DFT results

- tetragonal Cr3Ni12Zn in P4/mmm, No. 123: DFT (r2SCAN) maximum atomic magnetic moment μ_max 2.54 Bohr magnetons, magnetic polarization J 0.11 T, absolute spin polarisation at the Fermi level 45 %, E(lowest non-FM order) − E(FM) -43 meV per magnetic atom
- WSb3C8N8H20F24 in P1: r²SCAN+rVV10 cell volume per atom 10.5 Å3/atom
- (100)-oriented orthorhombic GdMnAl4 surface in Cmcm, No. 63: DFT (r2SCAN) surface energy 1.31 J/m²
- tetragonal MgHgZn2Se4 in I-42m, No. 121: G0W0 with spin-orbit coupling theoretical band gap 2.16 eV
- tetragonal In2GeS in I-42d, No. 122: the study of doping limits (r²SCAN, against HSE06's band edges) n-type dopability limit below the conduction-band minimum (CBM) -0.703 eV, lowest Fermi level attainable by p-type doping, referenced to the VBM 0.42 eV
- (01-18)-oriented rhombohedral CdGaSbTe surface in R3m, No. 160: r²SCAN+rVV10 electron affinity Eea calculated with a semilocal XC functional 4.68 eV, E_vac − E_VBM (semilocal DFT) 5.00 eV
- tetragonal SrCeIr4Ge4 in P4/mmm, No. 123: DFT (r2SCAN) heat of formation -0.77 eV per atom
- wolframite-type iron orthoniobate: hybrid DFT (HSE06) cell volume per atom 10.8 Å3/atom; vs experiment: volume = 10.82 Å³/atom (diffraction)